First-principles data

| Compound | Theory | Elastic constant C33 [GPa] | Elastic constant C44 [GPa] | Poisson's ratio ν_H in the Hill approximation | Longitudinal sound speed in the polycrystalline material [km s⁻¹] | Shear sound speed (polycrystalline) [km s⁻¹] | Elastic Debye temperature θ_D [K] | observed |
|---|---|---|---|---|---|---|---|---|
| low cristobalite (SiO₂) | GGA-PBE | 46.30 | 68.72 | -0.159 | 5.641 | 4.254 | 548.8 | C33 42.4 GPa (single crystal, Brillouin scattering), C44 67.2 GPa (single crystal, Brillouin scattering), Poisson's ratio -0.164 (Hill average of Brillouin-scattering elastic constants), Debye temperature 475 K (cristobalite, low-temperature limit); SiO2 (amorphous): longitudinal speed of sound 5.95 km/s (isotropic glass), transverse speed of sound 3700 m/s |
| D022 NbAl₃ | GGA-PBEsol | 284.8 | 110.2 | 0.176 | 7.814 | 4.901 | 642.3 | - |